Computed values

C2Mo3N2Nb (P3m1) by GGA-PBE -> formation energy from the elements -0.4 eV per atom
ordered Si0.125Ge0.875 (P-43m) by MS2 -> volume 22 Å³ per atom
ordered In0.5Ga1.5O3 (Cm) by HSE -> calculated band gap 3.3 eV; vs lab value: In0.5Ga1.5O3 (alloy): band gap 4.55 eV (PLD film)
Nb3N2 (R-3m), +1% biaxial strain in the (0001) plane by GGA-PBE -> density of states within about 0.2 eV of the Fermi energy 0.473 states/eV per atom, strain-induced change in total energy 3.146 meV/atom, avg. in-plane stress (+ = tension) 4.152 GPa
NbO6Pb2Zr (P4/mmm) by SevenNet-l3i5 (machine-learned potential) -> volume 14 Å³ per atom
ordered In0.5Ga0.5N (P3m1), -1.5% biaxial strain in the (11-20) plane by PBE0@PBE -> calculated minimum direct band gap 1.782 eV; vs lab value: In0.5Ga0.5N (alloy, wurtzite, P63mc): band gap 1.75 eV (film, 295 K, optical absorption)
BiGeSbTe4 (R-3m), at 8 GPa by r²SCAN+rVV10 -> a-axis length 4.122 angstrom, c lattice constant 78.38 angstrom, mass density 7.894 g/cm³, mean nearest-neighbor separation 2.915 angstrom, minimum distance from Te to its nearest neighbors 2.864 angstrom, distance from Te to its farthest first-shell neighbor 3.141 angstrom
CdSeTeZn (R3m) by Stillinger-Weber (force field) (remark: without LO-TO splitting) -> top zone-centre optical mode 301 cm⁻¹